DFT results

- HgCd2ZnSe4 (P-42m): r2SCAN+rVV10 heat of formation -0.6 eV/atom
- Al2 As4 Hg1 Sn1 (102) surface (I-42m): r2SCAN meta-GGA surface energy γ 0.6 J/m2
- In1 Nb1 Ru2 (Fm-3m): r2SCAN+rVV10 calculated energy band gap 0.0 eV
- Ga4 Ge3 O24 Pb1 Sb4 (Pmm2), temperature: 300, bands: hse06, carriers: electrons, doping: 19: AMSET (r2SCAN's bands fitted to HSE06's, with spin-orbit coupling) n-type Seebeck coefficient S (10¹⁹ cm⁻³, 300 K, AMSET) -108 uV/K, maximum n-type power factor at 300 K (AMSET) 3.4 μW/(cm K²), AMSET power factor at 300 K and optimal electron doping along the most favourable axis 3.9 μW/(cm K²), ratio of the maximum n-type power factor along the best axis to the worst-axis power factor at the same carrier concentration (AMSET, 300 K) 1.3, maximum n-type thermoelectric figure of merit at 300 K for an assumed κL 0.10
- Mg2NbO2F3 (Pmn21): r2SCAN meta-GGA calculated energy band gap 1.8 eV
- Ge6As2P6Se3 (P31m), carriers: electrons: HSE06 hybrid DFT min[E_CB2(k) − E_CB1(k)] for k near the CBM (HSE06, up to 5 eV) 0.03 eV, HSE06 limited electron DOS mass 1.58 m_e
- TeI2 (tellurium diiodide) (P4_2/mnm): r2SCAN meta-GGA net spin moment 0.0 μ_B/atom
- Li4B3C5 (Pmm2): phonons alone in r2SCAN, at 300 K electronic mean free path ℓ at T = 300 K calculated with r²SCAN 33.2 nm
- Os2VSi (Fm-3m): r2SCAN meta-GGA bulk elastic modulus 312 GPa
- Au1 In1 Ti1 (F-43m), temperature: 600, bands: hse06, carriers: electrons, doping: 19: r2SCAN's bands fitted to HSE06's (with spin-orbit coupling) Eg of the adopted band structure in HSE06 with spin-orbit interaction 0.67 eV
- beta-beryllium iodide: HSE06+D3 atomic volume 31 Å^3/atom [measured: volume 33.01 Å³/atom (diffraction)]
- Al1 Au1 Ca1 (Pnma): r2SCAN, from the optical spectrum conduction-electron plasma energy 4.04 eV
- Al1 Mg2 O6 Ta1 (R3): HSE06 hybrid DFT calculated smallest direct gap 6.30 eV, calculated Eg^SOC 6.21 eV, density 5.74 g/cm3, E_compound − E_competing phases 36 meV/atom
- Er1 Hg1 Tl1 (P6_3mc): DFT (PBEsol) bulk resistivity at room temperature 36 micro-ohm cm
- B6 Mg1 Nb2 (P6/mmm): r2SCAN meta-GGA heat of formation -0.6 eV/atom
- O7 Ti2 Tl2 (Fd-3m): r2SCAN meta-GGA heat of formation -2.1 eV/atom
- Ba1 N1 Nb1 O2 (P4mm): HSE06 hybrid DFT calculated energy band gap 2.9 eV [measured: Ba1 N1 Nb1 O2 (alloy, Pm-3m): band gap 1.79 eV (diffuse reflectance)]
- Fe2GeO5 (Imm2): r2SCAN+U modulus of rigidity 71 GPa, elastic modulus (E) 181 GPa
- Ge1 S3 Ta1 (Pnma): r2SCAN meta-GGA majority-minus-minority spin polarisation of the current 0.00 %, minimum plasma energy ħω_p over all directions 0.72 eV, intraband plasma frequency maximised over crystal directions 3.74 eV, ρ × λ 39.0 10⁻¹⁶ Ω m², resistivity–mean free path product along the most favorable axis 14.6 10⁻¹⁶ Ω m², ρλ figure of merit along the least favorable axis 293.9 10⁻¹⁶ Ω m²
- Ca1 Cu1 Rh3 Zn1 (P-6m2): r2SCAN meta-GGA bulk elastic modulus 139 GPa
- Bi2 S2 Se1 (R-3m), calcium replacing bismuth (Ca_{Bi}): the study of a defect (r2SCAN+rVV10, against HSE06's band edges) defect formation energy (DFE) with EF at the center of the band gap, under defect-favoring growth conditions 0.49 eV
- Ag1 Cl2 Li1 (R-3m): r2SCAN+rVV10 bulk elastic modulus 43 GPa
- FeB-type MnB (Pnma), (102) surface: r2SCAN meta-GGA surface energy γ 2.9 J/m2
- As1 Cd2 In6 P9 Sn2 (110) surface (P2): r2SCAN+rVV10 (remark: may be polar) surface energy γ 0.9 J/m2
- O5 Ta1 Ti1 Tl1 (Pnma): HSE06+D3 net spin moment 0.0 μ_B/atom
- zinc-blende cadmium sulphide, temperature: 300, grain: 50, mass of: S, mass: 79.0: Boltzmann equation in r2SCAN, with S's mass set to 79 direction-averaged κL (50 nm grains, 300 K, r²SCAN phonon BTE, one element's mass changed) 3.30 W/m-K
- ordered LaSe0.75S0.25 (Pm-3m): r2SCAN+rVV10, for the best-conducting or the mean polarisation (remark: above a zero of ε1 at 2.15 eV that is too damped to count) energy of the first plasmon for the polarisation of highest conductivity or averaged over polarisations 11.54 eV
- Be1 Bi2 Cs6 Te1 (R-3m): HSE06 hybrid DFT calculated energy band gap 1.4 eV
- Al1 Nb1 O6 Sn2 (R3): r2SCAN meta-GGA bulk elastic modulus 32 GPa
- Mg1 Ni2 Sb1 (Fm-3m): DFT (PBEsol) heat of formation -0.3 eV/atom
- F2 H4 Li1 Sr1 Y1 (I4mm): r2SCAN meta-GGA electron density-of-states effective mass 2.11 m_e, hole density-of-states effective mass 1.32 m_e, smallest vertical gap to the next band up among states near the conduction band edge 0.83 eV, smallest principal value of the conduction-band effective mass tensor 0.59 m_e, energy of the lowest opposite-spin conduction state above the conduction band minimum 0.00 eV, energy separation to the next conduction band at the CBM 0.83 eV
- Ti2InC MAX phase (10-11) surface: r2SCAN meta-GGA surface energy γ 2.0 J/m2